Computed values

Formula	Symmetry	Case	Functional	Remark	Result	expt.
Ta2SiC	P63/mmc, No. 194	-	DFT-HSE06	-	C33 391.1 GPa; C44 224.0 GPa; Poisson's ratio (Voigt–Reuss–Hill average) 0.281; vL (polycrystal) 5.770 km s⁻¹; transverse elastic wave velocity in the polycrystal 3.184 km s⁻¹; elastic Debye temperature θD 442.1 K	-
magnesium zinc oxide Mg2ZnO3	P4/nmm, No. 129	+1.5% uniaxial strain along [100]	AM05	-	volume 9.6 Å^3/atom	-
Mn-Cu-Ga compound MnCuGa	P63/mmc, No. 194	+0.8% biaxial strain in the (11-20) plane	DFT-r2SCAN	-	wavenumber of the lowest-lying optical phonon at the Brillouin zone centre (negative if imaginary) 82.95 1/cm	-
AgCuSb	P4/nmm	-	DFT-PBEsol	-	DOS within ~0.4 eV of EF 0.300 states/eV per atom	-
zirconium platinum sulfide Zr2PtS6	P-3m1, No. 164	+1% uniaxial strain along [1-100]	r2SCAN+D3(BJ)	-	E(ε) − E(0) 0.980 meV/atom; tension-positive uniaxial stress 1.482 GPa	-
Rb2HfFBr5	I4mm, No. 107	-	DFT-r2SCAN	-	crystal density 4.240 g/cc; average nearest-neighbor distance ⟨dNN⟩ 2.717 angstrom; cell parameter a 7.633 angstrom; cell parameter along the c axis 10.32 angstrom; first-shell ⟨d⟩ at the F site 1.930 angstrom	-
HfZrB4	Pmmm	-	AM05	-	theoretical band gap Eg 0.00 eV	-
yttrium indium selenide YInSe3	R3c, No. 161	-	r2SCAN+D3(BJ)	-	hole conductivity effective mass (directional harmonic mean) 0.751 m₀	-
Pt2AsP3	P21	-	DFT-HSE06	-	volume 15.9 Å^3/atom	-
GaAlSSe2	Cc, No. 9	-1.5% biaxial strain in the (001) plane	PBE0-1/3	-	wavenumber of the lowest-lying optical phonon at the Brillouin zone centre (negative if imaginary) 68.19 1/cm	-
magnesium cadmium zinc selenide Mg2CdZn3Se6	P3m1, No. 156	-	DFT-HSE06	-	theoretical min. direct gap 2.311 eV	-
HgPbSSe	P63mc, No. 186	-	WC	-	theoretical min. direct gap 0.648 eV	-
Ba-Y-Pd-Al compound BaYPd2Al4	Amm2, No. 38	-	rVV10	-	theoretical band gap Eg 0.00 eV	-
Ba3Ca5Cd2	P1	-	optB88-vdW	doubtful: it includes the strain energy of another functional's geometry	formation energy from the elements -0.12 eV/atom	-
Mg2Hg2S3Se	R3m, No. 160	-	DFT-HSE06	-	crystal density 5.163 g/cc; average nearest-neighbor distance ⟨dNN⟩ 2.509 angstrom; cell parameter a 4.150 angstrom; cell parameter along the c axis 40.44 angstrom; average distance from the Hg site to its 4 nearest neighbors 2.583 angstrom	-
rubidium sodium zinc fluoride Rb2NaZnF6	Fm-3m, No. 225	-	DFT-r2SCAN	without LO-TO splitting	highest-frequency Γ mode without LO–TO splitting 453 1/cm	-
cesium potassium indium chloride CsK2InCl4	P2/m, No. 10	-	TASK	doubtful	hole conductivity effective mass (directional harmonic mean) 2.838 m₀	-
ZnGa2GeN4	I-42m, No. 121	-	DFT-r2SCAN	-	volume 11.4 Å^3/atom	-
Mg2La2Ag3AuAl2	C2, No. 5	-	DFT-HSE06	-	formation energy from the elements -0.39 eV/atom	-
Ba2SrTe3	P-3m1	-	r2SCAN0	-	theoretical min. direct gap 3.790 eV	-
In2Al2PAs3	P-4m2, No. 115	+2% biaxial strain in the (110) plane, other dimensions held	DFT-HSE06	-	theoretical band gap Eg 1.34 eV	-
Ba-Y compound Ba3Y	Fm-3m, No. 225	-	WC	-	volume 45.1 Å^3/atom	-
GeSnTeSe	Cm	-	DFT-PBEsol	-	average bond length from Te to its 3 closest atoms 2.888 angstrom	-
θ-Al2O3	C2/m	+1.6% uniaxial strain along [100]	DFT-r2SCAN	without LO-TO splitting	highest-frequency Γ mode without LO–TO splitting 849 1/cm	unstrained Al2O3 (corundum, R-3c): highest zone-centre phonon = 751 cm⁻¹ (ceramic, Raman backscattering)